Calculations on rhombohedral AgScSe2 [R-3m] with GGA-PBEsol yield a theoretical smallest direct gap of 1.050 eV.
Calculations on CsCl-type CaPd with HSE yield a theoretical band gap of 0.0 eV.
With GGA-PBEsol, we obtain for cubic TiTaMnNi [F-43m] (+1% biaxial strain parallel to (001)) a volume of 14 Å³/atom.
With SCAN, we obtain for tetragonal GeSi2 [I-4m2] a theoretical band gap of 0.8 eV.
Calculations on LiVTe2 [P63/mmc] (+1% biaxial strain in the (0001) plane) with GGA-PBEsol (remark: without LO-TO splitting) yield a top optical phonon of 340 cm-1.
Calculations on cubic Li2AgSn [F-43m] with HISS yield a theoretical band gap of 0.0 eV.
With HSE06+D3, we obtain for rhombohedral CaMgBiCl [R-3m] a density of 4.606 g/cm³, a mean distance to the nearest neighbour of 2.880 Å, a lattice constant a of 4.681 Å, a lattice constant c of 35.19 Å and a mean distance from the Bi site to its 7 nearest neighbours of 3.081 Å.
With r2SCAN+rVV10, we obtain for tetragonal WGe2 [I4/mmm] (-2% biaxial strain parallel to (001)) a volume of 15 Å³/atom.
With SCAN+rVV10, we obtain for rhombohedral ordered Sn0.5Ge1.5O3 [R3] (external pressure of 1.5 GPa) a theoretical band gap of 3.1 eV.
With DFT-LDA, we obtain for tetragonal CsRbS [P42/mmc] (remark: doubtful: it includes the strain energy of another functional's geometry) an energy of formation of -1.1 eV/atom.
With r2SCAN+D3(BJ)-ATM, we obtain for Sn2SSe3 [C2] a volume of 30 Å³/atom.
Calculations on tetragonal NbIrCo2 [P4/mmm] (-0.8% biaxial strain parallel to (110)) with HSEsol yield a lowest optical phonon at the zone centre (negative if imaginary) of 166.2 cm⁻¹.
Calculations on KNaLi2Be4Sb3P [Cm] with PET-OMAD-S (machine-learned potential) yield a volume of 19 Å³/atom.
Calculations on Ta2CrRh9 [P-3m1] with GGA-PBEsol yield an elastic constant C13 of 145.6 GPa, an elastic constant C33 of 552.5 GPa, an elastic constant C44 of 150.1 GPa, a largest spin moment on one atom of 1.652 μB, a Poisson's ratio (Hill average) of 0.252 and a longitudinal speed of sound in a polycrystal of 6.158 km/s.
With GGA-PBEsol, we obtain for AlNbO4 [F-43m] a shear modulus (Hill average) of 20.51 GPa, a Young's modulus (Hill average) of 57.46 GPa, an elastic constant C11 of 113.9 GPa, an elastic constant C12 of 87.63 GPa and an elastic constant C44 of 27.69 GPa.
Calculations on GdNiO3 [R-3c] with HSE yield a net moment of 1.6 μB/atom. In experiments on GdNiO3 (Pnma), the saturation moment per atom is 1.5 μB (powder, in a saturating field, 2 K, magnetization to 14 T).
With r²SCAN, we obtain for tetragonal Al2B3N5 [I-4m2] (external pressure of 2 GPa) (remark: without LO-TO splitting) a top optical phonon of 1150 cm-1.
With HSE, we obtain for KN3 [R-3m] a theoretical band gap of 5.5 eV.
Calculations on orthorhombic Cu2ZnSiS2Se2 [Fmm2] with GGA-PBEsol yield an energy of formation of -0.5 eV/atom.
Calculations on rhombohedral VPbO2 [R-3m] (uniaxial strain ∥ [11-20]: -2%) with optB88-vdW yield a density of states within about 0.2 eV of the Fermi level of 0.832 states/eV per atom, a mean Fermi velocity of 2.366 10⁵ m/s, a spin polarisation near the Fermi level of 89.29 % and a largest spin moment on one atom of 1.669 μB.
With r²SCAN, we obtain for tetragonal Ag2HgSnSe4 [I-42m] a density of 6.264 g/cm³, a mean distance to the nearest neighbour of 2.603 Å, a lattice constant a of 6.037 Å, a lattice constant c of 12.38 Å and a mean distance from Ag to its 4 nearest neighbours of 2.639 Å. As measured, Ag2HgSnSe4 (orthorhombic, Pmn21) has a density of 6.523 g/cm³ (calculated from X-ray data).
Calculations on trigonal HgSnSeTe [P3m1] (keeping the HgZnSeTe lattice) with MS-PBEl yield a density of states within about 0.4 eV of the Fermi level of 0.218 states/eV per atom.
Calculations on tetragonal ZrAuGa2 [P4/mmm] with HSE yield a theoretical band gap of 0.0 eV.
Calculations on rhombohedral ordered IrSbTe0.25Se0.75 [R3] with GGA-PBEsol yield a bulk modulus of 146 GPa.
Calculations on cubic ordered Sc0.75In0.25N [Pm-3m] (uniaxial strain ∥ [111]: -3%) with HSE yield a theoretical band gap of 1.4 eV.
Calculations on monoclinic Ta3Mo2WB6 [C2] with r2SCAN+SOC yield a density of states within about 0.4 eV of the Fermi level of 0.332 states/eV per atom and an energy of mixing from TaMoB2 and TaWB2 in the Amm2 structure of -1.500 meV/atom.
Calculations on tetragonal TaW5Mo2 [I4/mmm] with GGA-PBEsol yield a lowest optical phonon at the zone centre (negative if imaginary) of 123.8 cm⁻¹, a resistivity from phonons at 300 K (in the basal plane) of 4.404 μΩ cm, a resistivity from phonons at 300 K (along c) of 4.439 μΩ cm, an electron-phonon coupling constant λ of 0.233 and an electrons' mean free path at 300 K of 21.39 nm.
With r2SCAN+SOC, we obtain for MoN [Pnma] a density of states within about 0.4 eV of the Fermi level of 0.378 states/eV per atom.
With HSE, we obtain for wurtzite MgSe [P63mc] (-1.5% biaxial strain parallel to (10-10)) a theoretical smallest direct gap of 3.618 eV, an energy relative to the unstrained cell of 2.592 meV/atom and a mean in-plane stress, positive in tension of -1.047 GPa. Experimentally, unstrained MgSe (zinc blende, F-43m) has a band gap of 4.05 eV (300 K).
Calculations on trigonal In2AlN3 [P-3m1] (external pressure of 6 GPa) with GGA-PBEsol (remark: without LO-TO splitting) yield a top optical phonon of 628 cm-1.
Calculations on Ba3Sr3P3ICl2 [Cm] (-3.6% biaxial strain in the (001) plane, other dimensions held) with vdW-DF-cx yield a theoretical band gap of 1.4 eV.
With HSE, we obtain for trigonal RbNaZnF6 [P312] (remark: doubtful: a missing or small moment may come from starting with too little spin, or none) an energy of formation of -1.8 eV/atom.